At the DFT (PBEsol) level, a sheet of SnSe shows a lattice parameter a of 4.230 Å, a unit-cell edge length b of 4.239 Å, a mean nearest-neighbour (NN) spacing of 2.685 Å and a separation of the outermost nuclei along the surface normal of 2.711 Å.
According to DFT (PBE), C6 Co21 Tb2 (Fm$\bar{3}$m) has an E$_{f}$ of 0.07 eV/atom.
According to PET-OMat-S (machine-learned potential), As1 Ga1 (P6$_{3}$/mmc) has an atomic volume of 19.7 Å^3/atom. When As1 Ga1 (F-43m) is measured, the volume is 22.59 Å³/atom (diffraction).
According to DFT (PBE), a nanosheet of ordered AlSe$_{0.5}$S$_{0.5}$ (remark: doubtful) has an ionization potential (IP) of 6.04 eV.
At the DFT (PBEsol) level, ordered W$_{0.75}$Mo$_{0.25}$O$_{3}$ (I4mm) (under 6 GPa pressure) shows a lattice parameter a of 7.434 Å, a lattice parameter c of 7.775 Å, a volumetric mass density of 6.488 g/cm3 and a mean nearest-neighbour (NN) spacing of 1.806 Å.
According to PBE+U, Ba4MoMn3O12 (Im-3m) has a largest local spin magnetic moment μ$_{spin}$ of 3.820 μB.
According to DFT (PBEsol), Ir3 La1 (R$\bar{3}$m) has an atomic volume of 18.1 Å^3/atom.
At the DFT (PBEsol) level, RuCoSi4 (R-3m) (at 8 GPa) shows a lattice parameter a of 3.726 Å, a lattice parameter c of 39.14 Å, a volumetric mass density of 5.765 g/cm3, a mean nearest-neighbour (NN) spacing of 2.300 Å, a d$_{min}$(Ru–first shell) of 2.389 Å and a longest Ru bond length in the first coordination shell of 2.483 Å.
According to HSE06@PBE, ordered Sn$_{0.125}$Si$_{0.875}$ (P$\bar{4}$3m) (+1% axial strain in the [110] direction) has a calculated minimum direct band gap of 0.684 eV.
At the DFT (PBEsol) level, Hf1 O2 Pb1 S1 (Pmm2) (under 12 GPa pressure) shows a longest O bond length in the first coordination shell of 2.005 Å and a change in cell volume of -7.699 %.
According to PBE+U, Mn1 Ni2 O6 Rb4 (C2/m) has a largest local spin magnetic moment μ$_{spin}$ of 3.780 μB.
According to PET-MAD-S 1.6 (machine-learned potential), AlB2-type YB2 (P6/mmm) has a lowest optical phonon frequency at Γ (imaginary shown as negative) of 322.9 1/cm.